Computed values

Compound; Symmetry; System; Theory; Result; measured
Zn2Ni9Fe; P4/mmm; under 5 GPa; r²SCAN; magnetization M 0.64 Bohr magnetons per atom; -
MoV2Si2; P4/mbm; -; HSE06; E_f -0.51 eV per atom; -
Mg2CdZr; P4/mmm; -; BEEF-vdW; cell volume per atom 21.8 Å³ per atom; -
CuInSe; R-3m; -; PBEsol; cell volume per atom 23.5 Å³ per atom; CuInSe (F-43m): volume = 16.16 Å³/atom (diffraction)
WS2; R-3m; -; rVV10; "D(E) averaged from about 0.2 eV below to about 0.2 eV above E_F 0.427 states/eV per atom; average Fermi velocity 4.333 10⁵ m/s; isotropic shear modulus μ (Hill approximation) 35.95 GPa; Hill Young's modulus E_H 87.28 GPa; C11 165.5 GPa; C12 5.26 GPa"; WS2 (P63/mmc): Young's modulus = 302.4 GPa (monolayer)
BiLa6SbO6; Cm; -; MACE-MPA-0 (machine-learned potential); E_f -2.94 eV per atom; -
WReS2Te2; Cm; at 6 GPa; BEEF-vdW; D(E) averaged from about 0.4 eV below to about 0.4 eV above E_F 0.226 states/eV per atom; -
Zr2BC; Cmcm; -; r²SCAN; "mass density 6.311 g cm⁻³; mean distance to the closest neighbouring atom 2.186 angstrom; unit-cell edge length a 3.429 angstrom; unit-cell edge length b 19.28 angstrom; lattice parameter c 3.268 angstrom; average of the 6 shortest interatomic distances from the C site 2.342 angstrom"; -